Simulation summary

With r2SCAN, we obtain for cubic gallium phosphide (remark: doubtful: it includes the strain energy of another functional's geometry) an energy relative to the wurtzite structure of -10.27 meV/atom.
With rev-vdW-DF2, we obtain for ordered Sn0.25Ge0.75Se0.75Te0.25 [Pm, no. 6] (-4.5% biaxial strain in the (001) plane) (remark: doubtful) an energy relative to the unstrained cell of 21.40 meV/atom.
Calculations on ordered SnS1.25Se0.75 [Cm, no. 8] (+1.6% uniaxial strain along [100]) with PBEsol (remark: doubtful) yield a hole mass (harmonic mean over directions) of 0.563 m_e.
With PBEsol, we obtain for YSc [P-6m2] (+1.5% uniaxial strain along [0001]) a volume of 27.6 Å³/atom.
With PBE, we obtain for Pb2ZnS2Te [I4mm, no. 107] (at 6 GPa) a lattice constant a of 3.919 Å, a lattice constant c of 20.12 Å, a density of 7.219 g/cm³, a mean distance to the nearest neighbour of 2.661 Å, a shortest distance from S to its first shell of neighbours of 2.293 Å and a longest distance from S to its first shell of neighbours of 2.908 Å.
With PBEsol, we obtain for ordered Hf0.6Zr0.4O2 [R-3m, no. 166] (+4.5% biaxial strain in the (10-10) plane, other dimensions held) a hole mass (harmonic mean over directions) of 0.714 m_e, an energy relative to the unstrained cell of 70.86 meV/atom and a mean in-plane stress, positive in tension of 21.76 GPa.
With PET-OMAD-S (machine-learned potential), we obtain for CoAl7 [P2/m, no. 10] (+3% biaxial strain in the (001) plane) an energy relative to the unstrained cell of 12.19 meV/atom and a mean in-plane stress, positive in tension of 4.015 GPa.
With r2SCAN, we obtain for GeSb2S4 [R-3m, no. 166] a volume of 23.4 Å³/atom.
Calculations on Fe7Co [P-6m2, no. 187] with PBEsol yield a density of states within about 0.2 eV of the Fermi level of 1.292 states/eV per atom, a spin polarisation near the Fermi level of 5.30 % and a largest spin moment on one atom of 0.683 μB.
Calculations on a 2D form of ordered Ge0.5Sn0.5I2 (-0.75% biaxial strain in its plane) with PBE+D3(BJ) yield a calculated smallest direct gap of 2.355 eV.
With PBEsol, we obtain for Cs2HfVBr6 [P-3m1, no. 164] a formation energy of -1.41 eV/atom.
Calculations on TaNbVN3 [P3m1] with PBEsol yield a density of states within about 0.4 eV of the Fermi level of 0.148 states/eV per atom.
With PBEsol, we obtain for rock-salt PbTe [Fm-3m] (+2.4% uniaxial strain along [001], other dimensions held) (remark: without LO-TO splitting) a highest zone-center phonon of 45 cm-1. When unstrained PbTe (Fm-3m) is measured, the highest zone-centre phonon is 31.69 cm⁻¹ (300 K, zone-centre TO phonon).
Calculations on Co2HfGa2 [I4/mmm] with PBE yield a density of states within about 0.2 eV of the Fermi level of 0.509 states/eV per atom.
With GFN1-xTB (tight binding), we obtain for RuCoNi2Si8 [R-3m] a volume of 14.9 Å³/atom.
Calculations on Ni4AgCuBi2 [Pm] with PBE yield a calculated band gap of 0.00 eV.
With LDA, we obtain for Ni3Ir [Pmm2, no. 25] (on the lattice of Ru3Ir) a magnetic moment of 0.54 μB/atom.
Calculations on BaHfO2S [P4/mmm, no. 123] with r2SCAN yield a volume of 17.9 Å³/atom.
With PBE, we obtain for LiY3Pd2Hg2 [R-3m, no. 166] a lattice constant a of 4.645 Å, a lattice constant c of 31.85 Å, a density of 7.431 g/cm³ and a mean distance to the nearest neighbour of 2.872 Å.
With LDA, we obtain for Au [Fm-3m] a mean Fermi velocity of 13.47 10⁵ m/s, a shear modulus (Hill average) of 25.69 GPa, a Young's modulus (Hill average) of 73.89 GPa, an elastic constant C44 of 38.60 GPa, a transverse speed of sound in a polycrystal of 1.139 km/s and an elastic Debye temperature of 151.5 K. In the lab, it shows a shear modulus of 28 GPa (hard), a Young's modulus of 78 GPa (293 K), a C44 of 40 GPa (single crystal), a transverse speed of sound of 1.2 km/s (polycrystal, 295 K) and a Debye temperature of 164 K (calorimetric, from T-cubed law below 20 K).
With PBEsol, we obtain for δ-CsPbI3 [Pnma] a formation energy of -1.22 eV/atom. Measurements on CsPbI3 (Pnma) find a formation enthalpy of -538.9 kJ/mol (solution calorimetry in DMSO).
Calculations on ordered Sc0.8Al0.2N [R-3m, no. 166] (-2.4% biaxial strain in the (0001) plane) with PBE yield an energy relative to the unstrained cell of 20.54 meV/atom and a mean in-plane stress, positive in tension of -13.03 GPa.
Calculations on ZnCrF5 [C2/c, no. 15] with PBE+U yield a largest spin moment on one atom of 2.900 μB.
Calculations on Ga2PN [P-4m2, no. 115] (at 2 GPa) with PBE (remark: without LO-TO splitting) yield a highest zone-center phonon of 485 cm-1.
Calculations on Rb5AuSe3 [P-62m] with PET-MAD-S 1.6 (machine-learned potential) yield a volume of 41.4 Å³/atom.
Calculations on Sn6SSe3Te2 [C2/m, no. 12] (-2.4% biaxial strain in the (001) plane) with PBEsol yield an energy relative to the unstrained cell of 9.094 meV/atom and a mean in-plane stress, positive in tension of -2.238 GPa.
Calculations on WNbAlN3 [P-62m, no. 189] with PET-OMAD-S (machine-learned potential) yield a shear modulus (Hill average) of 142.7 GPa, a Young's modulus (Hill average) of 367.6 GPa, a highest zone-centre vibration of the computed cell of 771.7 cm⁻¹ and an energy relative to the P-6 order of -26.46 meV/atom.
With PBE, we obtain for cubic lanthanum oxyfluoride [F-43m, no. 216] (remark: doubtful: it includes the strain energy of another functional's geometry) an energy relative to the R-3m structure of 55.76 meV/atom.
Calculations on ZnSe [P63mc] (on the lattice of ZnS) with HSE06@PBE yield a calculated smallest direct gap of 3.155 eV. When unstrained ZnSe (F-43m) is measured, the band gap is 2.7 eV (bulk).
With MACE-MPA-0 (machine-learned potential), we obtain for ordered Ta0.4Nb0.6N [Immm, no. 71] (remark: without LO-TO splitting) a highest zone-center phonon of 524 cm-1.
With rev-vdW-DF2, we obtain for ordered MnPS1.5Se1.5 [Cm, no. 8] an electron effective mass of 1.60 m_e.
With PBEsol, we obtain for ordered CdSe0.2Te0.8 [I-4, no. 82] (+4.5% uniaxial strain along [110], other dimensions held) a hole mass (harmonic mean over directions) of 0.139 m_e, an energy relative to the unstrained cell of 11.88 meV/atom and a uniaxial stress, positive in tension of 2.652 GPa.